LDA gives LiSrP [P4/nmm] (remark: without LO-TO splitting) a maximum zone-center phonon frequency (no LO-TO splitting) of 423 cm^-1.
r²SCAN gives LaRhGa3 [I4mm] (on the lattice of LaRhSi3) (remark: without LO-TO splitting) a maximum zone-center phonon frequency (no LO-TO splitting) of 280 cm^-1.
LDA predicts that Ge2S3Se [Pm] (remark: without LO-TO splitting) has a maximum zone-center phonon frequency (no LO-TO splitting) of 377 cm^-1.
PBEsol gives Cd2GaPN4 [Pmn21] (on the lattice of Cd2InPN4) (remark: without LO-TO splitting) a maximum zone-center phonon frequency (no LO-TO splitting) of 833 cm^-1.
PBEsol predicts that Sc2GaP [Cmcm] (+1% biaxial strain in the (001) plane, other dimensions held) (remark: without LO-TO splitting) has a maximum zone-center phonon frequency (no LO-TO splitting) of 363 cm^-1.
HSE06 predicts that WC-type molybdenum mononitride (+0.75% shear strain between [1-100] and [11-20]) (remark: without LO-TO splitting) has a maximum zone-center phonon frequency (no LO-TO splitting) of 523 cm^-1.
PET-OMat-S (machine-learned potential) gives Ba2MgS3 [P-3m1] (remark: without LO-TO splitting) a maximum zone-center phonon frequency (no LO-TO splitting) of 280 cm^-1.
HSE06+D3(BJ) gives 1T-niobium ditelluride (+1.5% uniaxial strain along [11-20]) (remark: without LO-TO splitting) a maximum zone-center phonon frequency (no LO-TO splitting) of 281 cm^-1. Experiment gives unstrained NbTe2 (monoclinic distorted 1T, C2/m) a highest zone-centre phonon of 254.1 cm⁻¹ (Raman spectroscopy).
PBEsol gives LiCuInAlTe4 [I-4] (remark: without LO-TO splitting) a maximum zone-center phonon frequency (no LO-TO splitting) of 369 cm^-1.
PBEsol predicts that delafossite copper gallium oxide [R-3m] (+1.6% uniaxial strain along [0001]) (remark: without LO-TO splitting) has a maximum zone-center phonon frequency (no LO-TO splitting) of 681 cm^-1. Experimentally, unstrained CuGaO2 (rhombohedral delafossite, R-3m) has a highest zone-centre phonon of 729 cm⁻¹ (Raman spectroscopy).
PBEsol predicts that MgAg2SiTe4 [I-42m] (-2% biaxial strain in the (100) plane) (remark: without LO-TO splitting) has a maximum zone-center phonon frequency (no LO-TO splitting) of 348 cm^-1.
r²SCAN predicts that IrBiTe [P2_13] (remark: without LO-TO splitting) has a maximum zone-center phonon frequency (no LO-TO splitting) of 182 cm^-1.
PBEsol predicts that Ti4V4C3N [I4mm] (remark: without LO-TO splitting) has a maximum zone-center phonon frequency (no LO-TO splitting) of 661 cm^-1.
PBEsol predicts that In2Ga3As2Sb3 [R3m] (+1% biaxial strain in the (10-10) plane, other dimensions held) (remark: without LO-TO splitting) has a maximum zone-center phonon frequency (no LO-TO splitting) of 239 cm^-1.
HSE06 predicts that Sr2LaFeO6 [Fm-3m] (on the lattice of Ba2LaFeO6) (remark: without LO-TO splitting) has a maximum zone-center phonon frequency (no LO-TO splitting) of 701 cm^-1.
PET-MAD-S 1.6 (machine-learned potential) gives BaLaIr [P3m1] (remark: without LO-TO splitting) a maximum zone-center phonon frequency (no LO-TO splitting) of 145 cm^-1.
r²SCAN gives SnPbSi2O8 [P2/m] (remark: without LO-TO splitting) a maximum zone-center phonon frequency (no LO-TO splitting) of 889 cm^-1.
PBEsol predicts that HP3-silicon disulfide (+0.8% biaxial strain in the (110) plane) (remark: without LO-TO splitting) has a maximum zone-center phonon frequency (no LO-TO splitting) of 539 cm^-1. In experiments on unstrained SiS2 (bulk chain structure of edge-sharing tetrahedra, Ibam), the highest zone-centre phonon is 630 cm⁻¹ (Raman).
PBEsol predicts that K2TaNbO6 [Cm] (remark: without LO-TO splitting) has a maximum zone-center phonon frequency (no LO-TO splitting) of 822 cm^-1.
PET-OMat-S (machine-learned potential) predicts that Zr2BTe [R-3m] (remark: without LO-TO splitting) has a maximum zone-center phonon frequency (no LO-TO splitting) of 493 cm^-1.
r²SCAN predicts that MnWF6 [R-3] (remark: without LO-TO splitting) has a maximum zone-center phonon frequency (no LO-TO splitting) of 666 cm^-1.
SevenNet-l3i5 (machine-learned potential) gives CaYSe2 [R-3m] (remark: without LO-TO splitting) a maximum zone-center phonon frequency (no LO-TO splitting) of 193 cm^-1.
HSE06 gives antimony(III) oxide [P31c] (remark: without LO-TO splitting) a maximum zone-center phonon frequency (no LO-TO splitting) of 714 cm^-1. Experimentally, Sb2O3 (Pccn) has a highest zone-centre phonon of 683.3 cm⁻¹ (powder, Raman).
r²SCAN predicts that Ir2GaAl [P4/mmm] (remark: without LO-TO splitting) has a maximum zone-center phonon frequency (no LO-TO splitting) of 371 cm^-1.
PBEsol predicts that hexagonal delafossite ScCuO2 (-2% uniaxial strain along [1-100]) (remark: without LO-TO splitting) has a maximum zone-center phonon frequency (no LO-TO splitting) of 742 cm^-1.
Stillinger-Weber (force field) predicts that HgZn3S2Se2 [Pm] (+3% uniaxial strain along [100]) (remark: without LO-TO splitting) has a maximum zone-center phonon frequency (no LO-TO splitting) of 436 cm^-1.
r²SCAN gives SrHfN2 [P4/nmm] (remark: without LO-TO splitting) a maximum zone-center phonon frequency (no LO-TO splitting) of 744 cm^-1.
MACE-MPA-0 (machine-learned potential) gives Mn3Rh [Pm-3m] (remark: without LO-TO splitting) a maximum zone-center phonon frequency (no LO-TO splitting) of 179 cm^-1.
PET-OMat-S (machine-learned potential) gives KZn4P3 [R-3m] (remark: without LO-TO splitting) a maximum zone-center phonon frequency (no LO-TO splitting) of 310 cm^-1.
r²SCAN predicts that WPd2 [Immm] (+3% biaxial strain in the (001) plane) (remark: without LO-TO splitting) has a maximum zone-center phonon frequency (no LO-TO splitting) of 225 cm^-1.
PBEsol gives Sn2Si2CGe3 [Amm2] (-3% uniaxial strain along [001]) (remark: without LO-TO splitting) a maximum zone-center phonon frequency (no LO-TO splitting) of 519 cm^-1.
PBEsol predicts that MgNiPd2 [P4/mmm] (remark: without LO-TO splitting) has a maximum zone-center phonon frequency (no LO-TO splitting) of 311 cm^-1.